First-principles data

formula	space group	case	theory	remark	result	measured
Pb2SSe	R-3m	-	PBE	-	volume 29.1 Å³ per atom	-
B1 potassium iodide	-	under an applied pressure of 6 GPa	GW (G0W0@PBE)	-	theoretical band gap 6.40 eV	KI (rock salt, Fm-3m) at ambient pressure: band gap = 6.34 eV (mostly low-temperature values)
cobalt aluminum silicide (Co4Al3Si)	No. 146	+1.6% biaxial strain parallel to (0001)	PBEsol	-	net magnetic moment 0.02 μB per atom	-
cubic Laves phase lanthanum dialuminide	-	-	LDA	-	density of states within about 0.2 eV of the Fermi level 0.647 states/eV per atom	-
ordered GeS0.5Te0.5	No. 8	-	r2SCAN	-	shortest distance from Te to its first shell of neighbours 2.788 Å; longest distance from Te to its first shell of neighbours 3.325 Å	-
In4N3Sb	No. 25	-	SevenNet-0 (machine-learned potential)	-	formation energy 0.19 eV per atom	-
spinel cadmium aluminum sulfide	No. 227	-	PBE0@PBE	-	theoretical smallest direct gap 4.184 eV	CdAl2S4 (tetragonal, I-4): band gap = 4.2 eV (approximate)
T2-MgAl2C2	No. 164	-	LDA	-	mean electron effective mass 0.37 electron masses	-
GST-124	No. 160	-	LAK	doubtful: it includes the strain energy of another functional's geometry	formation energy 0.01 eV per atom	GeSb2Te4 (phase not stated): formation enthalpy = -92 kJ/mol, or -0.136 eV/atom
HfMo2TiO8	P2/m	+1.5% uniaxial strain along [001]	PBEsol+U	-	net magnetic moment 0.33 μB per atom	-
lithium magnesium manganese oxide (Li2MgMn3O8)	No. 166	-1.2% [0001] uniaxial strain	PBEsol	-	net magnetic moment 0.64 μB per atom	Li2MgMn3O8 (P4332): net moment = 0.643 μB/atom (roughly, at 1.8 K, by magnetisation measurements, on a polycrystal)
ordered In0.375Ga0.25Al0.375P	No. 8	+0.75% biaxial strain parallel to (001)	r2SCAN	-	hole mass (harmonic mean over directions) 0.296 m_e; energy relative to the unstrained cell 1.238 meV/atom; mean in-plane stress, positive in tension 1.229 GPa	-